DFT results

We ran HSE06 hybrid DFT on tungsten oxydichloride (WOCl2) (C2/m, #12) (external pressure of 1.5 GPa) and found that its calculated energy band gap is 0.00 eV. We ran SOGGA on IrPt2Ge4 (C2/m, #12) and found that its calculated energy band gap is 0.00 eV. We ran DFT (PBEsol) on Ca2MoSeO8 (I-4, #82) (shear strain of +1.8% between the [110] and [001] directions) and found that its calculated energy band gap is 3.78 eV. When VGe2 (P6222) (+2% biaxial strain in the (0001) plane, other dimensions held) is calculated with DFT-LDA, the calculated energy band gap is 0.00 eV. We ran DFT (PBEsol) on Pb2CoPO6 (Fm-3m, #225) and found that its calculated energy band gap is 0.00 eV. We ran B3LYP on La4SnPbO10 (P2/m) (+1.5% uniaxial strain along [010]) and found that its calculated energy band gap is 3.00 eV. When Pt3Ge (I4/mcm, #140) (external pressure of 9 GPa) is calculated with HSE06 hybrid DFT, the calculated energy band gap is 0.00 eV. We ran DFT-LDA on ordered SnW0.5Mo0.5Se4 (P3m1, #156) (shear strain of +4.5% between the [0001] and [1-100] directions) and found that its calculated energy band gap is 0.00 eV. We ran Hartree-Fock on CS14 (R-3m, #166) (external pressure of 1 GPa) and found that its calculated energy band gap is 10.12 eV. When CsMg3CdP3 (Pmm2, #25) (cell parameters taken from CsMg3CdAs3) is calculated with SCAN0, the calculated energy band gap is 2.86 eV. When W3CrO12 (I4mm, #107) is calculated with DFT (PBEsol), the calculated energy band gap is 0.00 eV. When MgZn2Cl6 (C2/m, #12) (under biaxial strain of -2.25% in the (001) plane, other dimensions fixed) is calculated with vdW-DF-cx, the calculated energy band gap is 4.84 eV. We ran r2SCAN meta-GGA on Cr5Ir (P4/mmm, #123) (-3% (100) biaxial strain) (remark: doubtful) and found that its calculated energy band gap is 0.00 eV. When CdAl4As2P2S (Pm) is calculated with HSE06 hybrid DFT, the calculated energy band gap is 2.15 eV. When Ag2HfWO6 (Fm-3m, #225) is calculated with r²SCANh, the calculated energy band gap is 2.91 eV. When La2Pt2Pd2P3 (I-4m2, #119) is calculated with HSE12s, the calculated energy band gap is 0.00 eV. When GaTaO4 (P1) is calculated with HSE12, the calculated energy band gap is 5.12 eV. When GaTaO4 (P2/c) is measured, the band gap is 4.61 eV (powder, diffuse reflectance). We ran rVV10 on C10H8N6 (P21/c, #14) and found that its calculated energy band gap is 2.84 eV. We ran HISS on TaNb2MoCo8 (P3m1, #156) (remark: doubtful: the cell isn't fully relaxed) and found that its calculated energy band gap is 0.00 eV. When Sr2CrO3H (Immm, #71) is calculated with HSE06 hybrid DFT (remark: not the ground state; doubtful), the calculated energy band gap is 1.93 eV. We ran DFT (PBEsol) on Ca2PtO4 (Cmmm) (at 12 GPa) and found that its calculated energy band gap is 1.28 eV. We ran r2SCAN meta-GGA on ordered ZnGa0.5Al0.5 (C2/m, #12) (-2.4% (001) biaxial strain) and found that its calculated energy band gap is 0.00 eV. When aluminum vanadate (AlVO4) (Cmcm, #63) is calculated with GW (G₀W₀@r²SCAN), the calculated energy band gap is 5.49 eV. When PdGeS2Se (C2/m, #12) is calculated with MN12-SX, the calculated energy band gap is 1.97 eV. We ran PBEsol+SOC on WAg (Pm-3m, #221) (external pressure of 9 GPa) and found that its calculated energy band gap is 0.00 eV. We ran HSE06 hybrid DFT on Sn2Te3 (P1, #1) and found that its calculated energy band gap is 0.69 eV. We ran r2SCAN meta-GGA on ordered BeSn0.5Ge0.5P0.5As1.5 (P1, #1) (external pressure of 0.5 GPa) and found that its calculated energy band gap is 0.94 eV. When Mn2CoNi4 (Imm2, #44) is calculated with HSE06 hybrid DFT, the calculated energy band gap is 0.00 eV. When CaPdO3 (P63/mmc) is calculated with DFT (PBEsol), the calculated energy band gap is 1.19 eV. When V8Ag (I4/mmm, #139) is calculated with PBEsol+DMFT, the calculated energy band gap is 0.00 eV. When CdBiAsO5 (P-1, #2) (-3% (001) biaxial strain) is calculated with HSE06 hybrid DFT, the calculated energy band gap is 4.34 eV. We ran DFT (PBEsol) on VPt (Pm-3m, #221) and found that its calculated energy band gap is 0.00 eV.